Formula & Symmetry & Case & Theory & Remark & Result & experiment \\
\hline
trigonal C5Si2Ta2Zr & P3m1 & cell parameters taken from Ta2TiSi2C5 & HSE06 & - & density of states within about 0.2 eV of the Fermi level 0.199 states/eV per atom & - \\
rhombohedral B2O6PtSr & R-3 & - & r2SCAN & - & lattice constant a 4.860 Å; lattice constant c 16.91 Å; density 5.767 g/cm³; mean distance to the nearest neighbour 1.553 Å; shortest distance from Sr to its first shell of neighbours 2.511 Å; longest distance from Sr to its first shell of neighbours 2.511 Å & - \\
orthorhombic ordered Hg0.5Zn0.5Se0.5Te0.5 & I212121 & under 8 GPa pressure & HSE06 & - & calculated band gap 1.2 eV & - \\
tetragonal Au2SbSc & I4/mmm & - & HSE06 & - & density of states within about 0.2 eV of the Fermi level 0.329 states/eV per atom; mean Fermi velocity 8.926 10⁵ m/s & - \\
cubic AsCu3S4 & P-43m & (111) plane strained biaxially by +3% & HSE06 & - & energy relative to the unstrained cell 14.35 meV/atom; mean in-plane stress, positive in tension 3.921 GPa & - \\
orthorhombic CuRu2Ti6Zn3 & Cmmm & - & rMS-RPBEl & - & density of states within about 0.4 eV of the Fermi level 0.701 states/eV per atom & - \\
monoclinic NbO4Y & P2/c & cell parameters taken from InNbO4 & HSEsol+SOC & - & calculated smallest direct gap 5.157 eV & unstrained NbO4Y (C2/c): band gap 4.4 eV (transmittance) \\
Ga4N3As & Cm & - & r2SCAN & - & lattice constant a 12.57 Å; lattice constant b 3.376 Å; lattice constant c 5.883 Å; density 5.928 g/cm³; mean distance to the nearest neighbour 2.023 Å; β of the conventional cell 117.4 ° & - \\
Sc2CuAl & P4/mmm & - & r2SCAN & - & lattice constant a 3.237 Å; lattice constant c 6.951 Å; density 4.113 g/cm³; mean distance to the nearest neighbour 2.837 Å & - \\
trigonal BeCd2Te3 & P3m1 & (0001) plane strained biaxially by +1.2% & PBEsol & - & energy relative to the unstrained cell 1.987 meV/atom; mean in-plane stress, positive in tension 0.875 GPa & - \\
NaCl-type CdSe & - & - & vdW-DF-cx & - & density of states within about 0.2 eV of the Fermi level 0.304 states/eV per atom; mean Fermi velocity 3.842 10⁵ m/s & - \\
tetragonal AlAuSe4Si & I-4 & - & HSE06 & without LO-TO splitting & highest zone-center phonon 428 cm⁻¹ & - \\
H8PNF2 & F-43m & - & r2SCANh & - & calculated band gap 7.4 eV & - \\
Ge2Sn5Si & Cmm2 & - & r2SCAN+rVV10 & doubtful: it includes the strain energy of another functional's geometry & formation energy 0.2 eV per atom & - \\
orthorhombic La2PdSi3 & Pmm2 & under biaxial strain of +3% in the (001) plane, other dimensions fixed & PET-MAD-S 1.6 (machine-learned potential) & - & lowest optical phonon at the zone centre (negative if imaginary) 70.68 cm⁻¹ & - \\
hexagonal BGa3N4 & P63mc & - & PBEsol & - & calculated band gap 2.5 eV & - \\
YCo2SiP & I4mm & - & HISS & - & calculated band gap 0.0 eV & - \\
trigonal O6SnTi2 & P-31m & - & rigid-ion Morse (force field) & without LO-TO splitting & highest zone-center phonon 821 cm⁻¹ & - \\
hexagonal B6MgNb2 & P6/mmm & - & r2SCAN & - & resistivity from phonons at 300 K (in the basal plane) 10.19 μΩ cm; resistivity from phonons at 300 K (along c) 24.57 μΩ cm; electron-phonon coupling constant λ 0.309; electrons' mean free path at 300 K 14.16 nm & - \\
rhombohedral ordered Cd0.5Zn1.5GeO4 & R-3m & - & PET-OMAD-S (machine-learned potential) & - & lowest optical phonon at the zone centre (negative if imaginary) 74.20 cm⁻¹; mean lattice thermal conductivity at 300 K 4.512 W/(m K); lattice thermal conductivity across the c axis at 300 K 4.434 W/(m K); lattice thermal conductivity along the c axis at 300 K 4.669 W/(m K); mean lattice thermal conductivity at 300 K with a single isotope of each element 4.579 W/(m K) & - \\
tetragonal Pd5Ti3 & P4/mmm & - & HSE06 & - & density of states within about 0.2 eV of the Fermi level 0.413 states/eV per atom & - \\
tetragonal ordered In0.25Ga0.5Al0.25Sb & I-4 & uniaxial strain ∥ [110]: +2% & r2SCAN & - & volume 31 Å³ per atom & - \\
hexagonal AsAuCa & P63mc & - & LDA & - & bulk modulus 70 GPa & - \\
orthorhombic Au2GePdSr & Imm2 & - & PET-MAD-S 1.6 (machine-learned potential) & doubtful: it relaxed to a cell whose proportions differ from the given one's by over 8% & shear modulus (Hill average) 9.95 GPa; Young's modulus (Hill average) 28.73 GPa; Poisson's ratio (Hill average) 0.444; longitudinal speed of sound in a polycrystal 3.094 km/s; transverse speed of sound in a polycrystal 0.985 km/s; elastic Debye temperature 120.3 K & - \\